Computed values

Ga₂O₃ (P-3m1) / SevenNet-l3i5+D3(BJ) (machine-learned potential) (remark: doubtful: it relaxed to a cell whose proportions differ from the given one's by over 8%) / volume 10.7 Å³ per atom; vs experiment: Ga2O3 (C2/m): volume = 10.44 Å³/atom (273 K, diffraction)
CaCu5-type LaCo₅ / vdW-DF2 / theoretical band gap 0.00 eV
wurtzite SiC / GW (G0W0 from PBE) / theoretical band gap 3.17 eV; vs experiment: band gap = 3.2 eV (2H)
Ag2Cu3InSn2 (Pm), +1% uniaxial strain along [010] / DFT-PBEsol / theoretical band gap 0.00 eV
Pt₄Ni₂CuAgAl₈ (Imm2), (001) plane strained biaxially by +1% / DFT-PBE / longest distance from Al to its first shell of neighbours 3.271 Å / strain normal to the (001) plane -1.556 %
SrBaZr₂O₆ (P4/mmm) / PBE0@PBE / theoretical smallest direct gap 6.124 eV
ordered MoSe₀.₅Te₁.₅ (P3m1) / HSE06@PBE / theoretical band gap 0.89 eV
Mg₃Zn₃W₂N₈ (Pm), (001) plane strained biaxially by -1.5% / DFT-PBEsol / electron effective mass 0.88 electron masses
alpha-cristobalite-like CO₂ (P4₁2₁2) / DFT-r2SCAN / electron effective mass 0.92 electron masses
HfMoN2 (P-3m1), P-3m1 order with 25% unlike pairs / SCAN (remark: doubtful: it includes the strain energy of another functional's geometry) / energy relative to the P3m1 order -13.80 meV/atom
InAlSe₂Te (Cm) / PBE+D3(BJ) / volume 25.5 Å³ per atom
Mn3Ir (P63/mmc), +1.6% biaxial strain in the (10-10) plane / DFT-PBE / lattice constant c 4.107 Å / density 12.44 g/cm³ / mean distance to the nearest neighbour 2.459 Å / shortest distance from Mn to its first shell of neighbours 2.422 Å / longest distance from Mn to its first shell of neighbours 2.803 Å / strain normal to the (10-10) plane -1.157 %; vs experiment: unstrained Mn3Ir (L12 (AuCu3 type), Pm-3m): density = 11070 kg/m³
ordered Hf₀.₆Zr₀.₄N (R-3m), uniaxial strain ε = -1% along [1-100] / PET-OMAD-S (machine-learned potential) / energy relative to the unstrained cell 1.167 meV/atom / uniaxial stress, positive in tension -3.203 GPa
ScNbNi₂ (Pm), uniaxial strain ε = -1.5% along [001] / MACE-MPA-0 (machine-learned potential) / energy relative to the unstrained cell 0.633 meV/atom / uniaxial stress, positive in tension -0.874 GPa
pyrite-type RuS₂, uniaxial strain ε = -4.5% along [111] / HSE06@PBE / theoretical band gap 1.45 eV; vs experiment: RuS2 (pyrite, Pa-3): band gap = 1.25 eV (n-type)
ordered Al₀.₂₅Ga₀.₇₅N (P3m1), uniaxial strain ε = -0.75% along [11-20] / PET-OMAD-S (machine-learned potential) (remark: without LO-TO splitting) / highest zone-center phonon 749 cm⁻¹
wurtzite InN (P63mc), at 3 GPa / DFT-PBE / shear modulus (Hill average) 52.23 GPa / Young's modulus (Hill average) 138.8 GPa / elastic constant C11 212.3 GPa / elastic constant C12 108.3 GPa / elastic constant C13 90.01 GPa / elastic constant C33 219.7 GPa; vs experiment: InN (P63mc): C11 = 225 GPa (film, grazing-incidence inelastic x-ray scattering), C13 = 108 GPa (film, grazing-incidence inelastic x-ray scattering), C33 = 265 GPa (film, grazing-incidence inelastic x-ray scattering); InN (wurtzite, P63mc) at ambient pressure: C12 = 104 GPa (300 K)
InB7N8 (Cmm2) / DFT (LDA) (remark: doubtful) / hole mass (harmonic mean over directions) 0.691 m_e
rock-salt KCl (Fm-3m), at 4 GPa / PW91 / theoretical smallest direct gap 5.691 eV; vs experiment: KCl (NaCl structure, Fm-3m) at ambient pressure: band gap = 8.5 eV (approximate value)
V2SnSiO8 (Imm2) / MACE-MPA-0 (machine-learned potential) / shear modulus (Hill average) 101.3 GPa / Young's modulus (Hill average) 264.3 GPa / Poisson's ratio (Hill average) 0.304 / longitudinal speed of sound in a polycrystal 8.435 km/s / transverse speed of sound in a polycrystal 4.476 km/s / elastic Debye temperature 684.4 K
GeSb₂S₄ (R-3m), (0001) plane strained biaxially by -0.5% / r²SCAN+rVV10 / volume 22.5 Å³ per atom
NbMoS₃Se, sheet, uniaxially strained by +1.5% along a shortest lattice vector, transverse dimensions unchanged / GFN1-xTB (tight binding) / density of states within about 0.2 eV of the Fermi level 0.838 states/eV per atom / energy relative to the unstrained cell 1.702 meV/atom / uniaxial stress, positive in tension 1.005 N/m
In₄GaP₃As₂ (R3m), (0001) plane strained biaxially by +2.4% / DFT-PBEsol / lattice constant a 4.255 Å / lattice constant c 50.33 Å / density 4.873 g/cm³ / mean distance to the nearest neighbour 2.539 Å / shortest distance from As to its first shell of neighbours 2.453 Å / longest distance from As to its first shell of neighbours 2.631 Å
NiHfO₃ (R3c) / DFT-PBE / largest spin moment on one atom 1.482 μB